| formula | symmetry | system | theory | remark | cell volume per atom [Å3/atom] | expt. |
|---|---|---|---|---|---|---|
| PtAu | P4/nmm | 2 + 2 superlattice | EAM (force field) | - | 16.2 | - |
| Pd2SiGe | Pmc21 | 1 + 1 superlattice | GGA-PBE | - | 15.8 | - |
| MnFeCo4Ni2 | P3m1 | 2 + 2 superlattice | GGA-PBEsol | - | 10.4 | - |
| PdPtAu2 | P-6m2 | SL with (m, n) = (3, 3) | PET-OMat-S (machine-learned potential) | - | 16.7 | - |
| SnGeS3Se | P3m1 | 1 + 1 superlattice | optB88-vdW | - | 22.9 | - |
| InMgSiN3 | Cc | - | r²SCAN | - | 12.1 | - |
| CsRbSe | P4/nmm | SL with (m, n) = (1, 1) | r²SCAN | - | 46.7 | - |
| ordered Zr0.5Ti0.5Ge | Pmn21 | - | PW91 | - | 17.8 | - |
| ordered In0.5Al0.5As | P3m1 | - | GGA-PBEsol | - | 25.4 | - |
| ordered Al0.5Ga0.5N | P3m1 | SL with (m, n) = (4, 4) | GGA-PBEsol | - | 10.9 | - |
| Pd | Fm-3m | - | GGA-PBE | - | 15.3 | volume 14.71 Å³/atom (diffraction) |
| Hf2NbNiSi4 | Pm | - | PET-OMat-S (machine-learned potential) | - | 15.6 | - |
| AlGaCO | R3m | SL with (m, n) = (2, 2) | MACE-MPA-0 (machine-learned potential) | - | 12.3 | - |
| ordered TaSi0.75Ge0.25 | Pmmm | - | PET-MAD-S 1.6 (machine-learned potential) | - | 16.1 | - |
| Cd2MnNiO4 | P3m1 | SL with (m, n) = (1, 1) | MACE-MPA-0 (machine-learned potential) | not the ground state | 15.0 | - |
| ordered InP0.5Sb0.5 | P-4m2 | - | PBEsol+D3 | - | 29.6 | - |
| ordered Mg0.5Zn0.5PbTe2 | Cm | - | PET-OMat-S (machine-learned potential) | - | 34.9 | - |
| HfGeSi | F222 | - | revPBE | - | 17.5 | - |
| ordered SnS1.5Se0.5 | P3m1 | - | PET-MAD-S 1.6+D3(BJ) (machine-learned potential) | - | 23.8 | - |
| CdSeO4 | Cmcm | - | MACE-MPA-0 (machine-learned potential) | - | 15.3 | - |
| TaWCN | P3m1 | 3 + 3 superlattice | LDA | - | 12.5 | - |
| Zr2CN | C2/m | - | PET-MAD-S 1.6 (machine-learned potential) | - | 12.6 | - |
| Ga3SbPAs | Pm | 2 + 2 superlattice | GGA-PBEsol | - | 23.5 | - |
| ordered Na0.5Li0.5Ti2O3 | P-3m1 | SL with (m, n) = (2, 2) | GGA-PBE | - | 10.0 | - |
| Pb3CdS4 | R-3m | - | GGA-PBEsol | - | 24.1 | - |
| ordered AlSb0.5As0.5 | Pmc21 | SL with (m, n) = (1, 1) | PET-OMat-S (machine-learned potential) | - | 26.7 | - |
| ordered PbSnSTe0.5Se0.5 | Pm | SL with (m, n) = (2, 2) | PET-MAD-S 1.6 (machine-learned potential) | - | 29.3 | - |
| ordered Ta0.5Nb0.5WS2Se2 | Pm | SL with (m, n) = (2, 2) | r2SCAN+D3(BJ) | - | 20.1 | - |
| ordered In0.25Ga0.25Al0.5N | Pm | SL with (m, n) = (1, 1) | PET-OMAD-S (machine-learned potential) | - | 11.9 | - |
| Zr2CSe MAX phase | - | - | LDA | - | 15.6 | - |
| TiTaNbC3 | P3m1 | - | r²SCAN | - | 10.9 | - |
| ordered Cs0.5Rb0.5CuS2 | Amm2 | SL with (m, n) = (3, 3) | GGA-PBEsol | - | 32.7 | - |